Simulation summary

crystal; space group; functional; remark; formation energy [eV atom⁻¹]; expt.
Mg4ZnS2TeSe2; Cm; MACE-MPA-0 (machine-learned potential); -; -1.10; -
Nb4Mo3Ru; Pmmm; DFT (r2SCAN); -; -0.21; -
NbTaZr₂O₈F₂; P2; SevenNet-l3i5 (machine-learned potential); -; -3.04; -
VNbO₅; Pnma; hybrid DFT (HSE06); -; -2.62; -
Ti₂GeO; R3m; hybrid DFT (HSE06); -; -1.37; -
BiAuNaRb; Ama2; r2SCAN+D4; -; -0.40; -
Na₂KSbS₂Se₂; Fmm2; DFT (PBEsol); -; -0.80; -
CdPd₂Ti; P4/mmm; optB86b-vdW; -; -0.51; -
CuInSiTe4; I-4; DFT-LDA; doubtful: it includes the strain energy of another functional's geometry; -0.09; -
Bi₂Ir₂SeS; P2₁; DFT (r2SCAN); -; -0.33; -
Ta5Mo; P4/mmm; MACE-MPA-0 (machine-learned potential); -; -0.07; -
Pb₃Sn₅Si₂; Cm; DFT (PBEsol); -; 0.21; -
NaCuCdS2; P3m1; PET-OMat-S (machine-learned potential); -; -0.66; -
Pt2Se3S; P2/m; rev-vdW-DF2; -; -0.39; -
AlTi₂HfC₄; Pmmm; LAK; -; -0.52; -
ZrHfCo₄Ge₄; Cmmm; PET-OMat-S (machine-learned potential); -; -0.44; -
In₈Bi₂NiCu; I4/mmm; WC; -; 0.06; -
ZrBaP₂O₈; P3̄m1; BEEF-vdW; -; -2.90; -
Mg6Au2Pd; P-3m1; MACE-MPA-0 (machine-learned potential); -; -0.45; -
RhMnTiGe; F4̄3m; hybrid DFT (HSE06); -; -0.44; -
Rh₂MgCaN₂; Fmmm; MS-B86bl; -; -0.25; -
HgZnS2; Pmn21; r2SCAN-L; -; -0.54; -
Ga₃ZnBa; I4mm; DFT-LDA; -; -0.44; -
Au2HgSiSe4; I-42m; DFT (PBEsol); -; -0.11; -
Ga₂CuAgTe₃S; Cm; WC; doubtful: it includes the strain energy of another functional's geometry; -0.28; -
Nb₂CN; Cmc2₁; DFT-LDA; -; -1.05; -
Sr2AgZn; Fm-3m; DFT (PBEsol); -; -0.17; -
GaAgP₂S₆; C2; PET-OMat-S+D3(BJ) (machine-learned potential); -; -0.41; -
MgCdSeTe; R3m; DFT (r2SCAN); -; -0.95; -
GaHf₃; Pm3̄n; MS2; doubtful: it includes the strain energy of another functional's geometry; -0.22; -
β-sodium disulfide; P6₃/mmc; PET-OMat-S (machine-learned potential); -; -0.85; formation enthalpy -398 kJ/mol for Na2S2, or -1.03 eV/atom (powder, 298.15 K, experimental value quoted from the National Bureau of Standards tables)
Cs₂TeN₂; R3̄m; PET-MAD-S 1.6+D3(BJ) (machine-learned potential); -; -0.81; -